Computed values

Crystal & Space group & System & Functional & Mean atomic volume [Å³ per atom] & experimental value \\
\hline
Mg2NbN3 & P-3m1 & - & r2SCAN & 11 & - \\
Ba$_{3}$RhAs$_{3}$ (barium rhodium arsenide) & P6$_{3}$/mmc & - & r2SCAN & 35 & - \\
YAl$_{3}$Se$_{6}$ (yttrium aluminum selenide) & P2/m & - & r2SCAN+rVV10 & 27 & - \\
K2 Mo1 Na2 Nb2 O12 V1 & P4mm & no spin & r2SCAN & 13 & - \\
CoCuGa$_{2}$ intermetallic & Fm$\bar{3}$m & - & r2SCAN & 12 & - \\
tetragonal cobalt(II) selenide & - & - & r2SCAN & 19 & CoSe (P63/mmc): volume = 15.12 Å³/atom (diffraction) \\
Co7Zn & Fm-3m & - & r2SCAN & 11 & - \\
Y2Sc2ZrP3 & I-4m2 & - & r2SCAN+rVV10 & 21 & - \\